Computed values

With PBEsol, we obtain for GaAlN2 (space group P4/mmm) a calculated smallest valence-to-conduction band gap at the same k-point of 2.212 eV.
As measured, O2Si (P42/mnm) has an optical gap of 8.75 eV (single crystal, 290 K, optical absorption threshold). With WC, we obtain for orthorhombic tridymite (O2Si) (space group C2221) a calculated smallest valence-to-conduction band gap at the same k-point of 5.696 eV.